{"compound": "GeSb2Se2Te2", "space_group": "R3m", "method": "PET-MAD-S 1.6 (machine-learned potential)", "remark": "without LO-TO splitting", "highest optical phonon frequency at Γ [1/cm]": 176}
{"compound": "Ga2InAs3", "space_group": "I-4m2", "system": "+1.6% (001) biaxial strain, out-of-plane dimension fixed", "method": "RPBE", "remark": "without LO-TO splitting", "highest optical phonon frequency at Γ [1/cm]": 228}
{"compound": "HgSiCSe", "system": "sheet", "method": "PET-OMAD-S (machine-learned potential)", "remark": "without LO-TO splitting", "highest optical phonon frequency at Γ [1/cm]": 778}
{"compound": "strontium acetylide-II", "space_group": "C2/c", "method": "PET-OMAD-S+D3(BJ) (machine-learned potential)", "remark": "without LO-TO splitting", "highest optical phonon frequency at Γ [1/cm]": 1871, "expt.": "SrC2 (I4/mmm): highest zone-centre phonon 1850 cm⁻¹ (powder)"}
{"compound": "CsCu3O2", "space_group": "P-3m1", "method": "PBEsol+U", "remark": "without LO-TO splitting", "highest optical phonon frequency at Γ [1/cm]": 622}
{"compound": "IrPt3Al6", "space_group": "P3m1", "method": "PET-OMat-S (machine-learned potential)", "remark": "without LO-TO splitting", "highest optical phonon frequency at Γ [1/cm]": 355}
{"compound": "Cd2MgS2Se", "space_group": "P3m1", "method": "PBEsol", "remark": "without LO-TO splitting", "highest optical phonon frequency at Γ [1/cm]": 342}
{"compound": "tungsten(VI) sulfide", "space_group": "P4/ncc", "method": "PBE", "remark": "without LO-TO splitting", "highest optical phonon frequency at Γ [1/cm]": 534}
{"compound": "AgLuSb4O12", "space_group": "P-1", "method": "PET-MAD-S 1.6 (machine-learned potential)", "remark": "without LO-TO splitting", "highest optical phonon frequency at Γ [1/cm]": 794}
{"compound": "HgNi", "space_group": "Pm-3m", "method": "rev-vdW-DF2", "remark": "without LO-TO splitting", "highest optical phonon frequency at Γ [1/cm]": 176}
{"compound": "MoReO6", "space_group": "P4mm", "method": "PBEsol", "remark": "without LO-TO splitting", "highest optical phonon frequency at Γ [1/cm]": 947}
{"compound": "TaAg", "space_group": "P4/nmm", "system": "on the lattice of ZrAg", "method": "PET-OMAD-S (machine-learned potential)", "remark": "without LO-TO splitting", "highest optical phonon frequency at Γ [1/cm]": 138}
{"compound": "Al2BiScO6", "space_group": "R3", "method": "MACE-MPA-0 (machine-learned potential)", "remark": "without LO-TO splitting", "highest optical phonon frequency at Γ [1/cm]": 705}
{"compound": "2H-Si0.5Ge0.5", "system": "uniaxial strain ε = -1.2% along [0001]", "method": "GFN1-xTB (tight binding)", "remark": "without LO-TO splitting", "highest optical phonon frequency at Γ [1/cm]": 338, "expt.": "Si0.5Ge0.5 (diamond-type random alloy, Fd-3m): highest zone-centre phonon 490 cm⁻¹ (film, 300 K, Raman scattering)"}
{"compound": "ZnMgGeSe4", "space_group": "C2/m", "method": "SevenNet-0 (machine-learned potential)", "remark": "without LO-TO splitting", "highest optical phonon frequency at Γ [1/cm]": 318}
{"compound": "ordered In0.5Al0.5Sb", "space_group": "P-4m2", "system": "biaxial ε∥ = -2.25%, (001) plane", "method": "MACE-MPA-0 (machine-learned potential)", "remark": "without LO-TO splitting", "highest optical phonon frequency at Γ [1/cm]": 290}